Computed values

## ScIr3B2 (space group P6/mmm)
DFT-r2SCAN results
cell parameter a: 5.416 angstrom
c-axis lattice parameter: 3.040 angstrom
density: 13.83 g/cm³
mean nearest-neighbour distance: 2.324 angstrom
average distance from Ir to its 4 nearest neighbors: 2.181 angstrom

## SnHgCu$_{2}$TeSe$_{3}$ (space group Cm)
DFT-r2SCAN results
average distance from Te to its 4 nearest neighbors: 2.675 angstrom
average distance from Se to its 4 nearest neighbors: 2.540 angstrom

## Al$_{2}$GaIn$_{2}$As$_{5}$ (space group R3m), in the unit cell of In$_{2}$GaAl$_{2}$P$_{5}$
DFT-r2SCAN results
mean nearest-neighbour distance: 2.405 angstrom
average As-site bond length (4 nearest neighbors): 2.447 angstrom

## GeO2 (space group I41/amd)
DFT-r2SCAN results
V/N: 10.4 Å3/atom
lab value: GeO2 (P42/mnm): volume 9.26 Å³/atom (diffraction)

## Ni$_{3}$PtO$_{6}$ (space group R3)
MVS results
total magnetic moment per atom: 0.00 μB/atom

## alpha-germanium(II) telluride
DFT-r2SCAN results
lowest zone-center optical phonon frequency (negative if imaginary): 106.3 cm-1
κ$_{L}$,c(300 K): 1.857 W/m·K
lab value: thermal conductivity 4.4 W/(m K)

## InGa3Sb4 (space group Amm2)
PET-OMAD-S+D3(BJ) (machine-learned potential) results
V/N: 28.9 Å3/atom

## YVB4 (space group P6/mmm)
DFT-r2SCAN results
remark: without LO-TO splitting
highest Γ-point phonon frequency: 786 cm-1

## SnCdTe$_{2}$ (space group R$\bar{3}$m)
DFT-r2SCAN results
density: 6.710 g/cm³
mean nearest-neighbour distance: 3.098 angstrom
cell parameter a: 4.408 angstrom
c-axis lattice parameter: 42.91 angstrom
average Cd-site bond length (6 nearest neighbors): 3.065 angstrom

## TaIn$_{2}$KSe$_{4}$ (space group I$\bar{4}$2m)
DFT-r2SCAN results
density: 5.112 g/cm³
mean nearest-neighbour distance: 2.715 angstrom
cell parameter a: 7.859 angstrom
c-axis lattice parameter: 8.053 angstrom
average distance from In to its 4 nearest neighbors: 3.158 angstrom

## ordered Ti3Mo0.5W0.5Co2 (space group #139)
HISS results
calculated bandgap: 0.00 eV

## Al2TeSe4 (space group I4/m), -3% uniaxial strain along [110], other dimensions held
evGW0@r2SCAN results
calculated E$_{g}$ (direct): 3.029 eV

## rocksalt cadmium(II) sulfide (space group Fm$\bar{3}$m)
HSEsol results
calculated bandgap: 1.10 eV
lab value: CdS (hexagonal, P63mc): band gap 2.42 eV

## HfBi$_{2}$MgO$_{6}$ (space group R3), shear strain of +1.5% between the [11$\bar{2}$0] and [0001] directions
DFT-PBEsol results
calculated E$_{g}$ (direct): 3.134 eV

## TaZrY$_{2}$As$_{2}$ (space group Immm)
PET-OMat-S (machine-learned potential) results
V/N: 21.4 Å3/atom

## CdPbSe$_{2}$ (space group R$\bar{3}$m)
DFT-r2SCAN results
E$_{f}$: -0.66 eV atom⁻¹

## Zr$_{5}$NbN$_{6}$ (space group P4/mmm)
HSE03+SOC results
calculated bandgap: 0.00 eV

## Hg$_{3}$MgSeTe$_{3}$ (space group R3m), (0001) in-plane biaxial strain of +1.6%, no out-of-plane cell relaxation
DFT-PBEsol results
lowest zone-center optical phonon frequency (negative if imaginary): 17.52 cm-1

## MnAg$_{2}$GeS$_{4}$ (space group I$\bar{4}$)
DFT-PBEsol results
total magnetic moment per atom: 0.00 μB/atom

## Ga5As2Sb3 (space group R3m)
AM05 results
remark: doubtful: it includes the strain energy of another functional's geometry
E$_{f}$: -0.18 eV atom⁻¹

## Ni2Si (space group P-62m)
DFT-PBEsol results
remark: without LO-TO splitting
highest Γ-point phonon frequency: 405 cm-1

## Na2SrPbI6 (space group R3)
SCAN results
orientationally averaged effective hole mass (harmonic average): 1.780 m_0

## GaRh$_{2}$Hf (space group I4/mmm)
DFT-PBEsol results
elastic stiffness c13: 178.7 GPa
elastic stiffness c33: 279.9 GPa
elastic stiffness c44: 94.25 GPa
direction-averaged Drude plasma frequency: 4.912 eV
intraband plasma energy for polarisation parallel to the c axis: 8.064 eV
directionally averaged resistivity–mean free path product: 15.36 10⁻¹⁶ Ω m²

## Cu$_{5}$Cd$_{2}$O$_{7}$ (space group R3m)
DFT-r2SCAN results
E$_{f}$: -0.65 eV atom⁻¹